Computed values

Q: What does DFT-PBEsol give for Ag2TiTe3 in Cmc21?
A: The volume per atom is 30.0 A^3/atom.

Q: What does DFT-PBEsol give for Zr10Cu4InGa in Cmmm (at 15 GPa)?
A: The volume per atom is 16.8 A^3/atom.

Q: What does PET-OMat-S (machine-learned potential) give for LuScS₂ in P3̄m1, No. 164?
A: The volume per atom is 18.8 A^3/atom.

Q: What does AM05 give for Ru2AgCu3 in Amm2 (+1.5% uniaxial strain along [001])?
A: The volume per atom is 13.2 A^3/atom.

Q: What does optB88-vdW give for Sn₂SbTe₂Se in Pm, No. 6?
A: The volume per atom is 34.3 A^3/atom.

Q: What does DFT-PBEsol give for tetragonal CsAuBr₃ perovskite in I4/mmm, No. 139?
A: The volume per atom is 32.9 A^3/atom.

Task: estimate the DFT-PBEsol result for InSb in Cmcm, No. 63 (biaxially strained by +0.5% in the (010) plane).
Answer: volume per atom 27.2 A^3/atom
In the lab, unstrained InSb (F-43m) shows a volume of 33.98 Å³/atom (diffraction).

Q: What does DFT-r2SCAN give for Ti₆NbAl₅ in Cmmm, No. 65 (biaxially strained by +0.8% in the (010) plane)?
A: The volume per atom is 16.5 A^3/atom.